Task: estimate the GGA-PBEsol result for the neutral ruthenium vacancy (site 2 of 4) in monoclinic Ru2Co3Ni (space group Pm) (36-atom host supercell, chemical potentials taken from the elemental phases).
Answer: formation energy 1.97 eV

Q: What does GGA-PBEsol give for trigonal Ti9Zn3CN2 (space group P-3m1)?
A: The density of states within about 0.4 eV of the Fermi level is 0.649 states/eV per atom and the energy of mixing from Ti3ZnN and Ti3ZnC in the Pm-3m structure is -1.836 meV/atom.

Q: What does GGA-PBEsol give for Ga5Sb2AsSe3 (space group Pmm2) (remark: doubtful: the gap is so narrow that the bands may be inverted)?
A: The electron effective mass is 0.18 electron masses.

Task: estimate the r²SCAN result for tetragonal K2AuBr4 (space group P4/mmm).
Answer: density of states within about 0.4 eV of the Fermi level 0.312 states/eV per atom

Q: What does HSE give for Ba2CaCu2ZnO6 (space group P4/mmm) (remark: doubtful: it includes the strain energy of another functional's geometry)?
A: The formation energy is -1.76 eV per atom.

Task: estimate the HISS result for a (10-10)-oriented surface of trigonal Cs2SnCl6 (cesium hexachlorostannate) (space group P-3m1) (slab thickness = 18.7 Å).
Answer: computed smallest direct gap 4.861 eV
When bulk Cs2SnCl6 (Fm-3m) is measured, the optical gap is 4.53 eV (powder, diffuse reflectance).

Q: What does HSE give for a film with its surfaces parallel to the (110) planes of Sr2Sn2Bi (thickness: approx. 9 Å, indexing: ordered cell, substitution: Cd for outermost Sn) (remark: doubtful)?
A: The density of states within about 0.2 eV of the Fermi level is 0.478 states/eV per atom.

Q: What does TM give for a neutral Ti vacancy (10-fold site) in Ti2RhNiSb2 (space group R3m) (24-atom cell, from the pure elements) (remark: doubtful: it includes the strain energy of another functional's geometry)?
A: The formation energy is 0.26 eV.

Task: estimate the r²SCAN result for a neutral Zn-on-Au antisite (site 5 of 5) in Au12AgZn3 (space group P4/mmm) (32-atom cell).
Answer: density of states within about 0.4 eV of the Fermi level 0.279 states/eV per atom

Task: estimate the HSE result for a neutral Ta-on-Nb antisite (site 3 of 4) in Ta4Nb4AsP7 (space group Cm) (32-atom cell, from the pure elements) (remark: doubtful: it includes the strain energy of another functional's geometry).
Answer: formation energy 0.15 eV

Task: estimate the GGA-PBEsol result for tetragonal Rb2NaIrCl6 (space group I4/m).
Answer: lattice constant a 7.065 Å and lattice constant c 10.25 Å

Q: What does GGA-PBEsol give for tetragonal PdCu8(100) surface (space group I4/mmm) (slab thickness = 11.5 Å)?
A: The work function is 4.58 eV.

Q: What does HSE give for monoclinic CdSn2O2Br2 (space group C2/m)?
A: The computed band gap is 2.76 eV.

Q: What does HSE give for monoclinic Ag4Cd2SnGeS8 (space group Pm)?
A: The computed band gap is 1.64 eV.

Task: estimate the HSE result for tetragonal NbPd3Zn2(110) surface (space group P4/mmm) (slab thickness = 8.0 Å).
Answer: computed band gap 0.00 eV

Task: estimate the optB88-vdW result for NaCl-type hafnium carbide.
Answer: density of states within about 0.4 eV of the Fermi level 0.132 states/eV per atom

Q: What does GGA-PBEsol give for monoclinic Ga8Al2N4As5P (space group Pm)?
A: The formation energy is -0.19 eV per atom.

Q: What does SevenNet-l3i5 (machine-learned potential) give for orthorhombic Ti5C4O (space group Immm)?
A: The volume is 10.2 Å³ per atom.

Q: What does BLYP give for an yttrium-on-tantalum substitution in orthorhombic Ta2O5 (tantalum pentoxide) (space group Cmmm) (1 of 8 replaced) (remark: doubtful: it includes the strain energy of another functional's geometry)?
A: The substitution energy is 2.81 eV.

Q: What does HSE give for a neutral tantalum interstitial in hexagonal Ta2Nb2MoP5 (space group P-6m2) (30-atom host supercell, chemical potentials taken from the elemental phases) (remark: doubtful: it includes the strain energy of another functional's geometry)?
A: The formation energy is 6.97 eV.

Q: What does GGA-PBEsol give for a neutral mercury interstitial in trigonal HgZnSe2 (space group P3m1) (48-atom host supercell, chemical potentials taken from the elemental phases)?
A: The formation energy is 1.30 eV.

Task: estimate the GGA-PBEsol result for monoclinic MgSn5Te6(010) surface (space group C2/m) (slab thickness = 19.8 Å).
Answer: surface energy 0.38 J/m²

Task: estimate the r²SCAN result for S substituting for N in Ba2NH (space group P-3m1) (1 in 9).
Answer: substitution energy -1.58 eV

Q: What does rVV10 give for tetragonal Cs4PtO4(100) surface (space group I4/m) (slab thickness = 8.5 Å)?
A: The density of states within about 0.2 eV of the Fermi level is 1.304 states/eV per atom.